Computed values

The (0001) surface plane of α-tantalum hemicarbide (slab: large) was studied in RPBE, where its adsorption energy of H by RPBE equals -1.11 eV.

Within r2SCAN, NbIrZn (P-62m) is found to have an elongation of the equilibrium shape of 1, a flatness of the equilibrium shape of 1.15, a share of the equilibrium shape on its main form of face of 54 %, a mean surface energy of the equilibrium shape of 2.134 J/m², a formation energy of a 5 nm particle of -0.218 eV per atom and a sphericity of the equilibrium shape of 0.95.

Within r2SCAN, BaZnP2O7 (P-1) is found to have a shear modulus of 33 GPa and a Young's modulus of 83 GPa.

Within PBEsol, Zr$_{3}$Ga$_{3}$C$_{5}$ (P6$_{3}$/mmc, #194) is found to have a net moment of 0.00 μB/atom.

The (11$\bar{1}$) surface plane of beta-copper pyrovanadate was studied in r2SCAN, where its adsorption energy of H by r2SCAN equals -1.04 eV.

Within r2SCAN, the (121) surface of Cu3Al (Pmmn) is found to have a surface energy of 1.62 J/m2.

Within r2SCAN+rVV10, the (021) surface plane of MnAlCl$_{6}$ (C2, #5) is found to have a surface energy of 0.23 J/m2.

Ti$_{2}$In$_{2}$N (R$\bar{3}$m, #166) was studied in r2SCAN+rVV10, where its bulk modulus equals 119 GPa.

The (001) surface plane of Cs$_{2}$AgTaS$_{4}$ (Fddd, #70) was studied in r2SCAN, where its surface energy equals 0.12 J/m2.

KV$_{3}$Si$_{2}$O$_{9}$ (P6$_{3}$/mmc, #194) was studied in r2SCAN+U, where its largest atomic moment equals 1.47 μB, its magnetisation equals 0.00 T and its lead of parallel spins over the best other order equals -5 meV per magnetic atom.

The (110) surface of TaMn3 (Fm-3m) was studied in r2SCAN, where its surface energy equals 1.89 J/m2.

Within r2SCAN, NdMn$_{4}$Al$_{8}$ (I4/mmm, #139) is found to have a density of 4.67 g/cm³, an energy above competing phases of 9 meV/atom and a states at Fermi level of 0.32 per eV per atom.

gamma-zinc orthophosphate was studied in r2SCAN+rVV10, where its net moment equals 0.00 μB/atom.

Within r2SCAN, BaNi$_{12}$B$_{6}$ (R$\bar{3}$m, #166) is found to have a volume of 10.4 Å³/atom. In the lab, it shows a volume of 10.65 Å³/atom (diffraction).

Within HSE06, ZnGeTeO$_{6}$ (P$\bar{3}$1c, #163) is found to have a net moment of 0.00 μB/atom.

1T-NbTe2 (P-3m1) was studied in r2SCAN+rVV10, where its energy of formation equals -0.51 eV/atom.

Within r2SCAN, Ti$_{3}$GeO$_{8}$ (Cmmm, #65) is found to have a density of 4.70 g/cm³, an energy above competing phases of 32 meV/atom and a cohesive energy of 6.31 eV/atom.

The (010) surface of Ba8Sr7Bi8ZnIn8O48 (P1) was studied in r2SCAN (remark: may be polar), where its surface energy equals 1.04 J/m2.

Within r2SCAN+U, Gd$_{2}$W$_{4}$O$_{15}$ (P2$_{1}$/c, #14) is found to have a shear modulus of 28 GPa and a Young's modulus of 71 GPa.

Within r2SCAN, DyPdAl (Pnma, #62) (remark: 4f moments left out) is found to have a net moment of 0.00 μB/atom.

The (11$\bar{2}$1) surface plane of NbMnSi (P$\bar{6}$2m, #189) was studied in r2SCAN (remark: on the MnSi side of (11−21), nearest to Nb), where its barrier to splitting adsorbed H2 in r2SCAN equals 0.03 eV and its transition-state energy for splitting H2 in r2SCAN equals -0.59 eV.

Ca$_{2}$BiO$_{2}$(AsO$_{4}$) (Cmc2$_{1}$, #36) was studied in HSE06, where its theoretical least direct gap equals 4.58 eV.

Within HSE06, YAlN$_{2}$ (Pmc2$_{1}$, #26) is found to have a least vertical distance from the electrons' band to the next, near its edge, in HSE06, up to 5 eV of 1.31 eV.

Sr$_{3}$Ca$_{4}$PbCo$_{4}$(PO$_{4}$)$_{8}$ (P1, #1) was studied in r2SCAN+U, where its theoretical band gap with spin-orbit coupling equals 3.53 eV.

The (11$\bar{2}$0) surface plane of Fe$_{6}$Co (R$\bar{3}$m, #166) was studied in r2SCAN, where its surface energy equals 2.58 J/m2.

Zn$_{2}$Ta$_{2}$O$_{7}$ (Fd$\bar{3}$m, #227) was studied in r2SCAN, where its energy of formation equals -2.38 eV/atom.

Within r2SCAN, Ta$_{4}$CoGe (I422, #97) (spin-paired calculation) is found to have an energy of formation of -0.30 eV/atom.

Within r2SCAN, Mn3GeC (Pm-3m) is found to have a volume of 12.8 Å³/atom. Experiment gives Mn3GeC (I4/mcm) a volume of 11.68 Å³/atom (diffraction).

Within r2SCANh, zinc aluminate spinel is found to have a net moment of 0.00 μB/atom.

PrUTe$_{6}$ (Amm2, #38) was studied in r2SCAN+rVV10, where its energy of formation equals -1.00 eV/atom.

Within r2SCAN, the (100) surface of triclinic WO3 (P-1) is found to have a surface energy of 1.00 J/m2.

Within r2SCAN, against HSE06's band edges, a Be$_{\mathrm{i}}$ center in Ca$_{2}$Bi$_{2}$O$_{5}$ (P$\bar{1}$, #2) is found to have a defect's donor level, below the conduction-band bottom of 1.00 eV and a defect's deepest level, from the nearer band edge of 1.09 eV.